GW (G0W0 from LDA) predicts that rock-salt BaSe (Fm-3m) has a calculated energy band gap of 3.0 eV. Experiment gives BaSe (Fm-3m) a band gap of 3.6 eV. PBE predicts that AgAs2 (Pnnm) has a mass per unit volume of 6.194 g/cm3, an average nearest-neighbour interatomic distance of 2.543 Å, a unit cell dimension a of 3.861 Å, a b-axis length of 7.905 Å, a lattice constant c of 4.527 Å and a mean distance d_avg of the 6 nearest atoms from the Ag site of 2.826 Å. HSE03 gives CrMg2O8Se (Amm2) (on the lattice of Mg2CrWO8) a calculated energy band gap of 3.6 eV. MS2 gives RuLiGa2 (Fm-3m) a calculated energy band gap of 0.0 eV. r2SCAN predicts that HfO8SiZr2 (R-3m) (remark: doubtful: it includes the strain energy of another functional's geometry) has an E_form of -3.2 eV atom⁻¹. MACE-MPA-0 (machine-learned potential) predicts that CoFePd (P-3m1) has a volume of 13 Å³/atom. GW (G0W0 from PBE) predicts that ScGe2SbTe5 (P3m1) (-2.4% biaxial strain in the (0001) plane) has a calculated energy band gap of 0.5 eV. PBEsol gives O5Ta2 (Cmmm) (-1% biaxial strain in the (010) plane) a calculated energy band gap of 2.1 eV. Measurements on unstrained O5Ta2 (phase not stated) find a band gap of 3.9 eV. PBE predicts that HfNW (Cmmm) has a density of states within about 0.2 eV of the Fermi energy of 0.654 states/eV per atom. LDA gives Ba2HfO6Zr (Fm-3m) (+1% biaxial strain in the (001) plane) an electron effective mass m* of 0.46 m0. rev-vdW-DF2 predicts that ordered W0.5Mo0.5Se2 (P-6m2) has a volume of 21 Å³/atom. PBE predicts that ScNbO4 (P-4m2) (remark: doubtful) has an electron effective mass m* of 0.62 m0. PBE gives AgNi (R-3m) an average vF of 3.044 10⁵ m/s and a max. atomic spin moment ms of 0.244 Bohr magnetons. PET-OMat-S (machine-learned potential) gives AlCuSe4Zn2 (I-42m) a Voigt–Reuss–Hill shear modulus of 28.67 GPa, a Young's modulus (Voigt–Reuss–Hill average) of 74.16 GPa, a second-order elastic constant C11 of 83.78 GPa, a second-order elastic constant C12 of 47.33 GPa, a second-order elastic constant C13 of 47.85 GPa and a second-order elastic constant C33 of 83.84 GPa. PBEsol gives AlC2HgSc6 (P4/mmm) (-2.25% biaxial strain in the (001) plane) a volume of 17 Å³/atom. PBE predicts that Li3Ni2O6Sb (C2/c) (+1.5% biaxial strain in the (100) plane) has a net spin moment of 0.3 μB per atom.